Computed values

formula	symmetry	system	theory	remark	result	experiment
SrInN (100)	P4/nmm	5.8 Å slab	HSE06 hybrid DFT	doubtful: this k-mesh is coarse for a metal	E_vac − E_CBM 3.38 eV	-
Nb8Ir (100)	I4/mmm	9.7 Å slab	vdW-DF2	-	density of electronic states g(E) within roughly 0.2 eV on either side of the Fermi level 1.245 states/eV per atom	-
La3ScO	Pm-3m	neutral H interstitial, 35-atom cell, from the pure elements	PET-OMat-S (machine-learned potential)	-	ΔE_f -0.69 eV	-
AgCd2AlS4	I-42m	(100) surface, 11.5 Å film	DFT (PBEsol)	-	E_vac − E_CBM 5.01 eV	-
In2Te	Cmcm	-	r2SCAN meta-GGA	-	calculated E_g 0.00 eV	-
Ba5Au2O8	I4/mmm	-	DFT-LDA	-	calculated E_g 1.19 eV	-
TaNbCrRu	-	thin (110)-oriented layer, approx. thickness 11 Å, V instead of the outermost Cr	r2SCAN meta-GGA	-	magnetic moment 0.22 μ_B/atom	-
Sn2GeSi9	Pmm2	P replacing Si (PSi) (site 4 of 9), substitution level 1/36	LAK	doubtful: it includes the strain energy of another functional's geometry	substitution energy E_sub 0.47 eV	-
CaMgV4O10	Amm2	-	DFT (PBEsol)	doubtful	hole effective mass m_h* harmonically averaged over directions 6.491 m_0	-
MgAu2Ga (10-10)	P6_3/mmc	11.4 Å slab	DFT (PBEsol)	-	electron work function 4.27 eV	-
Mg2NiBr6	C2/m	2D form, 1 monolayer	HSE06+D3	-	IP 7.78 eV	-
Hf2SiAsTe2	P-4m2	2D form, 1 monolayer	DFT-LDA	-	density of electronic states g(E) within roughly 0.2 eV on either side of the Fermi level 0.226 states/eV per atom	-
ScRhSi3 (100)	Cmmm	7.8 Å slab	HSE06 hybrid DFT	-	calculated E_g 0.00 eV	-
V3B2	P4/mbm	Br replacing B (Br_B), substitution level 1/12	DFT-LDA	-	density of electronic states g(E) within roughly 0.4 eV on either side of the Fermi level 0.419 states/eV per atom	-
PdCo2Ta4Se12	C2/m	-	r2SCAN+D3(BJ)	-	cell parameter a 13.07 angstrom; b lattice parameter 3.400 angstrom; c-axis lattice parameter 19.17 angstrom; ρ_calc 7.799 g/cm3; ⟨d_NN⟩ 2.445 angstrom; lattice parameter β (conventional cell) 108.6 degrees	-
ordered Hg0.6Zn0.4Se0.4Te0.6 (010)	Cm	8.7 Å slab	GAM	-	calculated E_g (direct) 1.010 eV	-
Na3Tl2Br5 (100)	C2/m	12.6 Å slab	rev-vdW-DF2	doubtful: it includes the strain energy of another functional's geometry	surface energy per unit area 0.31 J m⁻²	-
chalcopyrite CuBSe2	-	Cr replacing B (CrB), substitution level 1/10	PBEsol+DMFT	-	max. long-lived d moment (PM state) 3.648 Bohr magnetons; max. instantaneous d moment 3.830 Bohr magnetons	-
IrBiS	Pca2_1	-	DFT (PBEsol)	without LO-TO splitting	maximum zone-center phonon frequency (no LO-TO splitting) 343 cm-1	IrBiS (P213): highest zone-centre phonon = 328.8 cm⁻¹ (single crystal, 295 K, Raman)
Hf4NiGe	I422	-	WC	-	density of electronic states g(E) within roughly 0.4 eV on either side of the Fermi level 1.086 states/eV per atom	-
Y3Zn2Ag	P-3m1	-	PET-OMAD-S (machine-learned potential)	-	formation energy from the elements -0.35 eV/atom	-
Mn2Co (001)	I4_1/amd	5.2 Å slab	HISS	not the ground state	magnetic moment 2.88 μ_B/atom	-
Pd2P	Cmc21	(010) surface, 8.3 Å film	DFT (PBEsol)	doubtful	density of electronic states g(E) within roughly 0.2 eV on either side of the Fermi level 0.426 states/eV per atom	-
Cu2ZnSiS4	Pmn2_1	Fe replacing Cu (FeCu), substitution level 1/8	r2SCAN meta-GGA	-	cell parameter a 7.314 angstrom; b lattice parameter 6.425 angstrom; c-axis lattice parameter 6.119 angstrom; average distance from the dopant site to its 4 nearest neighbors 2.304 angstrom; relative change in mean atomic volume 0.333 %	-
Mg2CdZn3O6	Pm	neutral Cd interstitial (Cd_i), 24-atom supercell	GW (G₀W₀@r2SCAN)	-	calculated energy separation between the highest filled and lowest empty states 1.292 eV	-
Ca2AlBiO6 (010)	P2_1/c	8.4 Å slab	TM	-	E_vac − E_CBM 4.95 eV	-
La5CSe4	I4	neutral La interstitial (La_i), 40-atom supercell	DFT (PBEsol)	-	density of electronic states g(E) within roughly 0.4 eV on either side of the Fermi level 0.479 states/eV per atom	-
Ga2Al3BN6	R3	neutral Al monovacancy (VAl), 48-atom supercell, referenced to the pure elements	HSE06 hybrid DFT	-	ΔE_f 9.25 eV	-
Co3Pd	P63/mmc	-	MACE-MPA-0 (machine-learned potential)	-	c44 70.05 GPa; ν_H 0.304; polycrystalline longitudinal sound velocity 5.497 km s⁻¹; transverse wave speed c_T in a polycrystalline solid 2.918 km s⁻¹; Debye temperature from elastic constants 421.9 K	-
ordered In0.5Ga0.5S0.5Se0.5	P3m1	2D form, 1 monolayer	r2SCAN+D3(BJ)-ATM	doubtful	IP 6.14 eV	-
LuScNb2Si2	P4mm	-	HSE03	-	calculated E_g 0.00 eV	-
KRhSe2 (10-10)	P-3m1	9.9 Å slab	r2SCAN+rVV10	-	calculated E_g 0.43 eV	-